DFT results

- monoclinic MnFe2O5 (C2/c): r2SCAN+U formation energy -1.74 eV per atom
- cubic bismuth titanate (I-43d): r2SCAN+U magnetic moment per atom 0.00 μB/atom
- cubic Lu4Cu3ZnSn4 (P-43m): phonons alone in r2SCAN, at 300 K electron mean free path λ at 300 K (r2SCAN) 17.2 nm
- cubic ReFe3Si4 (Im-3m): r2SCAN bulk modulus B 269 GPa
- triclinic neodymium heptatantalate (P1): HSE06 density ρ 7.85 g/cc, energy above the convex hull of competing phases 21 meV atom⁻¹
- Tl2PtAs4Se8 (P-1): r2SCAN+rVV10 formation energy -0.24 eV per atom
- Re4Os2Ir (P21/m): r2SCAN density ρ 21.76 g/cc, energy above the convex hull of competing phases 16 meV atom⁻¹, cohesive energy per atom 7.81 eV per atom, total DOS at the Fermi energy 0.58 per eV per atom
- monoclinic ZnGa12As2Se13 (Cm): r2SCAN formation energy -0.66 eV per atom
- monoclinic YCI (C2/m): r2SCAN+D4 theoretical bandgap energy 0.00 eV [observed: band gap 0 eV (a metal, no gap)]
- tetragonal Zn5Se4S (I-4m2), temperature: 300: Boltzmann equation in PET-MAD, on a structure that the potential relaxed and DFT didn't off-diagonal fraction κ_OD/κ_L at 300 K (phonon Boltzmann transport, MLFF) 1.09 %, four-phonon scattering rate normalized to the total rate for heat-carrying phonons at 300 K (BTE with MLP force constants) 13.3 %, MLIP-BTE mean free path Λ_50 at 50% thermal conductivity accumulation at 300 K 197.1 nm, BTE-calculated a-axis lattice thermal conductivity κ_L at T = 300 K using a machine learning potential (MLP) 16.70 W/m-K, BTE-calculated LTC along the b axis at 300 K using a machine-learning force field (MLFF) 16.70 W/m-K, c-axis lattice thermal conductivity at 300 K from the Boltzmann transport equation with a machine-learned potential 12.96 W/m-K
- tetragonal Sn3Ge (P-4), temperature: 300, bands: hse06, doping: 20: Boltzmann transport at a constant relaxation time (r2SCAN's bands fitted to HSE06's, with spin-orbit coupling) p-type PF_max (300 K, τ = 10 fs) 9.8 μW/(cm K²), p-type PF_max (best axis, 300 K, τ = 10 fs) 12.1 μW/(cm K²), p-type power factor anisotropy at 300 K (best-axis peak over worst-axis value at the same doping) 2.3
- stibnite antimony trisulfide (Pnma): phonons at Γ and the response to a field (r2SCAN+rVV10) static dielectric constant ε_s (AMSET input) 68.0, effective polar optical phonon energy 25 meV
- rhombohedral NaAcS2 (R-3m): r2SCAN+rVV10 formation energy -2.10 eV per atom
- tetragonal NaCu2SbSe4 (I-42m): HSE06 theoretical bandgap energy 1.15 eV
- monoclinic BaLa3BiSi3O13 (P2_1), temperature: 300: Boltzmann equation in PET-MAD, on a structure that the potential relaxed and DFT didn't orientationally averaged κ_ph at T = 300 K from the BTE with MLIP force constants 0.81 W/m-K, maximum directional lattice thermal conductivity κ_lat at T = 300 K (BTE with MLIP force constants) 0.83 W/m-K, smallest principal value of the MLIP-based BTE lattice thermal conductivity tensor at 300 K 0.78 W/m-K, ratio of κ_L along the most conductive direction to that along the least conductive at 300 K (Boltzmann transport, ML interatomic potential) 1.06, isotopically pure mean κ_L at 300 K (MLIP, BTE) 0.81 W/m-K, MLIP-predicted mean relative line width of the phonon modes at 300 K from the Peierls-Boltzmann equation 4.80 %
- hexagonal Ir2Si3 (P6_3/mmc): r2SCAN √⟨v_F²⟩ 8.25 10⁵ m/s